Calculations on K<sub>2</sub>TaNbO<sub>6</sub> [C2, no. 5] with GGA-PBEsol yield a lattice parameter a of 7.965 angstrom, a b of 8.027 angstrom and a cell length c of 3.982 angstrom. Calculations on C14 ZrAl2 [P63/mmc] with GGA-PBEsol yield a V/N of 17.3 Å³/atom. With mBJ, we obtain for the point defect O<sub>F</sub> in matlockite-type BaFCl (x_O = 12.5%) (remark: doubtful) a calculated largest energy gap near the Fermi level of 4.201 eV. Calculations on the (100) surface of Co3Al8 [C2/m] (8.1 Å film) with DFT-LDA yield a density of states within about 0.2 eV of the Fermi energy of 0.435 states/eV per atom. Calculations on the neutral point defect Va<sub>Te</sub> (next to 3 W) in TaW<sub>3</sub>S<sub>6</sub>Te<sub>2</sub> [P3m1, no. 156] (36-atom supercell, referenced to the pure elements) with MACE-MPA-0 (machine-learned potential) (remark: doubtful: it includes the strain energy of another functional's geometry) yield an E<sub>form</sub> of 0.48 eV. Calculations on In2GaAlO6 [R3] with PBE+D4 yield a calculated largest energy gap near the Fermi level of 1.978 eV and a calculated ε(lowest unoccupied) − ε(highest occupied) of 1.978 eV. With SevenNet-l3i5 (machine-learned potential), we obtain for α-Ca a V/N of 42.3 Å³/atom. Experiment gives it a volume of 43.63 Å³/atom (299 K, diffraction). With GGA-PBE, we obtain for the (111) surface of K2PdCl6 [Fm-3m] (11.5 Å film) a specific surface energy of 0.06 J/m2. With SCAN, we obtain for the point defect N<sub>O</sub> in H<sub>2</sub>NiO<sub>2</sub> [P-3m1, no. 164] (doped with 16.7% nitrogen and biaxially strained by +0.75% in the (0001) plane) a net spin magnetization integrated over the cell of 5 μ_B and a maximum local spin moment of 1.528 μ_B. Calculations on the point defect Ga<sub>Fe</sub> in V<sub>6</sub>FeNi [Pm-3, no. 200] (1 of 4 replaced) with WC yield a density of states within about 0.4 eV of the Fermi energy of 1.130 states/eV per atom. With LAK, we obtain for the point defect S<sub>N</sub> (site 4 of 4) in YSc<sub>6</sub>N<sub>7</sub> [C2/m, no. 12] (x_S = 14.3%) a calculated largest energy gap near the Fermi level of 0.715 eV and a calculated ε(lowest unoccupied) − ε(highest occupied) of 0.000 eV. With GGA-PBEsol, we obtain for the (110) surface of B2 MgAu [Pm-3m] (9.2 Å film) a specific surface energy of 0.97 J/m2. With DFT-LDA, we obtain for AgSe<sub>3</sub> [Im-3m, no. 229] (remark: doubtful) a density of states within about 0.4 eV of the Fermi energy of 0.510 states/eV per atom. With HSE06@PBE, we obtain for zinc-blende SiGe [F-43m] a calculated minimum direct energy gap of 2.044 eV. Calculations on the neutral point defect Va<sub>Zn</sub> (site 3 of 5) in MgZn<sub>5</sub>O<sub>6</sub> [P3m1, no. 156] (36-atom supercell, referenced to the pure elements) with MACE-MPA-0 (machine-learned potential) yield an E<sub>form</sub> of 4.41 eV. With GGA-PBE, we obtain for Zr<sub>3</sub>TaC<sub>4</sub> [Pm-3m, no. 221] a density of states within about 0.4 eV of the Fermi energy of 0.220 states/eV per atom and a Γ-point frequency of the computational cell's topmost phonon branch of 556.9 1/cm.